Calculated properties

According to rVV10, Ge₂SSe₂Te in P3m1 has an E_form of -0.09 eV per atom.

According to MS-PBEl, Nb3WB4 in Cm has an E_form of -0.70 eV per atom.

According to r2SCAN+D3(BJ), BiSbTe₂Br₂ in Pm has a D_calc of 5.883 g/cm^3, a mean nearest-neighbour distance of 2.972 Å, an average distance d_avg from Sb to the 6 nearest atoms of 3.037 Å and an average distance d_avg from Bi to the 6 nearest atoms of 3.038 Å.

At the HISS level, ScGe₂ in Cmcm (+3.6% [001] uniaxial strain) shows a lowest optical-branch frequency at the BZ center (negative for an imaginary mode) of 85.35 cm⁻¹.

According to HSE06, L10 AuCu in P4/mmm (-2% uniaxial strain along [100]) has a calculated E_gap of 0.00 eV.

According to PBEsol, AlPtTa in F4̄3m has a harmonic mean of the directional hole effective masses of 0.202 m₀, a shear modulus (VRH average) of 84.26 GPa, an isotropic Young's modulus in the Voigt–Reuss–Hill (VRH) scheme of 220.2 GPa, an elastic stiffness c11 of 275.7 GPa and an elastic stiffness c12 of 147.3 GPa.

At the MACE-MPA-0+D3(BJ) (machine-learned potential) level, O1-NiO2 in P-3m1 (remark: doubtful: it relaxed to a cell whose proportions differ from the given one's by over 8%; without LO-TO splitting) shows a highest optical phonon frequency at Γ of 612 cm⁻¹.

At the PBEsol level, AlIn₅P₆ in P3m1 shows a compression modulus of 70 GPa.

According to r2SCAN-L, AgCsC₂ in P4₂/mmc has an E_form of 0.22 eV per atom.

According to HSE06, SiC in P3m1 (-1.5% [112̄0] uniaxial strain) has a calculated direct gap Eg,dir of 3.784 eV, a strain energy per atom of 3.696 meV per atom and a stress along the uniaxial loading direction (positive for tension) of -7.754 GPa. In experiments on unstrained SiC (3C, F-43m), the smallest direct gap is 6.0 eV (298 K).

According to LDA, Ti₃Rh in Pm3̄m (at the lattice parameters of RhAl₃) has a DOS within ~0.2 eV of EF of 1.695 states/eV per atom and an average vF of 2.904 10⁵ m/s.

According to PET-OMAD-S (machine-learned potential), PtMo₃Hf₂ in R3̄m (at the lattice parameters of Hf₂Ta₃Pt) has a lowest optical-branch frequency at the BZ center (negative for an imaginary mode) of 72.02 cm⁻¹.

At the PBEsol level, Sn₄PtPd in P4/mmm shows a DOS within ~0.2 eV of EF of 0.374 states/eV per atom, an unscreened plasma energy averaged over polarisation directions of 5.914 eV, a ħω_p,ab of 5.810 eV, a Drude plasma energy ħω_p along the c axis of 6.118 eV, a ρ × λ (directional average) of 13.62 10⁻¹⁶ Ω m² and a resistivity–mean free path product in the basal plane of 14.09 10⁻¹⁶ Ω m².

According to LDA, V5Ga in Cmmm (remark: doubtful: it includes the strain energy of another functional's geometry) has an E_form of -0.12 eV per atom.

At the r2SCAN+SOC level, Cu3Au-type InPt₃ (+3.6% [001] uniaxial strain, lateral dimensions fixed) shows a calculated E_gap of 0.00 eV. In the lab, unstrained InPt3 (Cu3Au type, Pm-3m) shows a band gap of 0 eV (a metal, no gap).

According to LDA+SOC, Cu₂Mg₂La in I4/mmm has a DOS within ~0.2 eV of EF of 0.667 states/eV per atom.

According to HSE06, Zr₃GeO₈ in I4̄2m has a volume per atom of 10.9 Å^3/atom. As measured, it has a volume of 10.91 Å³/atom (diffraction).

At the vdW-DF3-opt2 level, Mg2Zn3S2Te3 in R3m (remark: doubtful: it includes the strain energy of another functional's geometry) shows an E_form of -0.76 eV per atom.

According to HISS, Ga4C3 in R-3m (+1.6% biaxial strain in the (0001) plane) has a volume per atom of 12.4 Å^3/atom.

At the r2SCAN level, GaCdPdBa in R3m (+1% [0001] uniaxial strain) shows an average transverse strain of -0.283 %.

At the SevenNet-l3i5 (machine-learned potential) level, In₃ScTe₆ in R3 shows a volume per atom of 33.3 Å^3/atom.

At the r2SCAN level, NbZr₃C₂N₂ in P6̄m2 shows a DOS within ~0.2 eV of EF of 0.356 states/eV per atom.

At the r2SCAN+rVV10 level, MgSn₃O₄ in Amm2 (remark: without LO-TO splitting) shows a highest optical phonon frequency at Γ of 583 cm⁻¹.

At the PET-OMat-S (machine-learned potential) level, AlB₂PAs₂ in Imm2 (+3.6% [010] uniaxial strain) shows a strain energy per atom of 12.39 meV per atom and a stress along the uniaxial loading direction (positive for tension) of 6.674 GPa.

At the r2SCAN level, ZnBeTe₂ in R3m (+3% (0001) biaxial strain) shows a lattice parameter a of 4.291 Å, a cell length c of 20.16 Å, a D_calc of 5.107 g/cm^3, a mean nearest-neighbour distance of 2.526 Å, a shortest Te nearest-neighbour distance of 2.441 Å and a maximum distance from Te to its first-shell neighbors of 2.641 Å.

According to r2SCAN, Na₅H₄Cl in Immm has a D_calc of 1.596 g/cm^3, a mean nearest-neighbour distance of 2.416 Å, a lattice parameter a of 3.514 Å, a cell parameter along the b axis of 5.164 Å, a cell length c of 17.72 Å and a mean bond length between the Na site and its 6 nearest neighbours of 2.527 Å.

At the PBEsol level, Hg₂MgTe₃ in Cmc2₁ (remark: without LO-TO splitting) shows a highest optical phonon frequency at Γ of 245 cm⁻¹.

According to PBEsol, In₂Zn₂MgO₆ in R3m has a volume per atom of 12.7 Å^3/atom.

According to r2SCAN, CrTiSi3C5 in P3m1 has a lattice parameter a of 3.139 Å, a cell length c of 13.01 Å, a D_calc of 3.653 g/cm^3, a mean nearest-neighbour distance of 1.909 Å, a shortest Ti nearest-neighbour distance of 1.984 Å and a maximum distance from Ti to its first-shell neighbors of 2.093 Å.

According to MACE-MPA-0 (machine-learned potential), NbTl₃O₄ in Imm2 has a volume per atom of 24.1 Å^3/atom.

At the LDA level, Mg2Sc2Cu in I4/mmm shows a volume per atom of 19.2 Å^3/atom.

At the EV93 level, MgCaLi₂Br₄Cl₂ in P1 shows an average high-frequency dielectric constant of 3.022 and a zero-frequency electronic refractive index (directional average) of 1.738.